DFT results

## ordered Na$_{0.75}$Li$_{0.25}$CaTlSn in P$\bar{4}$3m
r²SCAN+D3(BJ)-ATM results
volume per atom: 26.6 Å^3/atom

## CuClI in P$\bar{1}$
PBEsol results
volume per atom: 25.6 Å^3/atom

## ordered NaCdP$_{0.5}$Sb$_{0.5}$ in Cm
r²SCAN results
volume per atom: 24.7 Å^3/atom

## CoFe intermetallic in Pm$\bar{3}$m
PET-OMat-S (machine-learned potential) results
volume per atom: 11.5 Å^3/atom
expt.: volume 11.66 Å³/atom (diffraction)

## barium palladium selenide BaPdSe$_{2}$ in Cmcm
r²SCAN results
volume per atom: 28.8 Å^3/atom

## Ba2IrPdIn4 in Amm2
r²SCAN results
volume per atom: 26.7 Å^3/atom

## La2WO6 in Pmn21
r²SCAN results
volume per atom: 15.1 Å^3/atom
expt.: volume 15.04 Å³/atom (298 K, diffraction)

## manganese platinum carbide Mn$_{5}$PtC$_{2}$ in Immm
r²SCAN results
volume per atom: 11.5 Å^3/atom